- Cd2Hg3S2Te3 [R3m]: GGA-PBEsol calculated band gap 0.0 eV
- Ba2O3Sr [Immm, orthorhombic]: r²SCAN unit-cell edge length a 3.813 angstrom, b lattice parameter 5.418 angstrom, c-axis length 11.56 angstrom, ρ 5.708 g/cm3, average nearest-neighbor distance ⟨dNN⟩ 2.654 angstrom, minimum distance from Ba to its nearest neighbors 2.700 angstrom
- CoPd [P4/mmm]: GGA-PBEsol density of states within about 0.4 eV of the Fermi energy 1.216 states/eV per atom, spin polarization near EF -72.42 %, highest Γ-point phonon frequency of the simulation cell 272.7 cm⁻¹, largest local spin magnetic moment μ_spin 1.903 Bohr magnetons [expt.: CoPd (phase not stated): ordered moment = 2 μB (for Co, neutron diffraction)]
- Sc6Sn2SiTe3 [C2/m], at 1.5 GPa: PET-OMAD-S (machine-learned potential) lowest zone-centre optic mode frequency (negative when imaginary) 62.43 cm⁻¹
- CuGaMg4 [I422, tetragonal]: GGA-PBEsol volume per atom 19 Å3/atom
- BaGaSi [P-6m2, hexagonal]: PET-OMAD-S (machine-learned potential) volume per atom 26 Å3/atom
- Be2CdSe2Te2Zn [Pmm2, orthorhombic]: GGA-PBEsol (remark: doubtful) mean clamped-ion dielectric constant 7.707, directionally averaged long-wavelength refractive index 2.776
- AuIn4Pd2 [C2/m, monoclinic]: HSE formation enthalpy -0.5 eV/atom
- Ag2BaS2Se2Sn [C2, monoclinic]: LAK (remark: doubtful: it includes the strain energy of another functional's geometry) formation enthalpy -0.9 eV/atom
- Zr2AuZn [Cmmm]: r²SCAN formation enthalpy -0.4 eV/atom
- 2H delafossite AlCuO2, under biaxial strain of +0.8% in the (10-10) plane: MACE-MPA-0 (machine-learned potential) volume per atom 10 Å3/atom [expt.: unstrained AlCuO2 (P63/mmc): volume = 9.99 Å³/atom (diffraction)]
- Al3AsSb2 [P-4m2, tetragonal]: HSE average electron effective mass 0.20 m_e